DFT results

Crystal  Symmetry  Method  Result  measured
cadmium telluride  -  r²SCAN  average κ_L at room temperature 6.489 W/m·K; isotopically pure lattice thermal conductivity κ_pure at room temperature, averaged over x, y and z 6.628 W/m·K  thermal conductivity = 0.06 W/(cm K) (298 K, approximate value)
beta-gallium(II) sulfide  No. 194  r2SCAN+D3(BJ)  average κ_L at room temperature 26.38 W/m·K; κ_ph(300 K) perpendicular to the c axis 38.66 W/m·K; phonon thermal conductivity along the c-axis at room temperature 1.814 W/m·K; isotopically pure lattice thermal conductivity κ_pure at room temperature, averaged over x, y and z 28.50 W/m·K  thermal conductivity = 10 W/(m K) (single crystal, in the basal plane, 295 K, steady-state heat flow)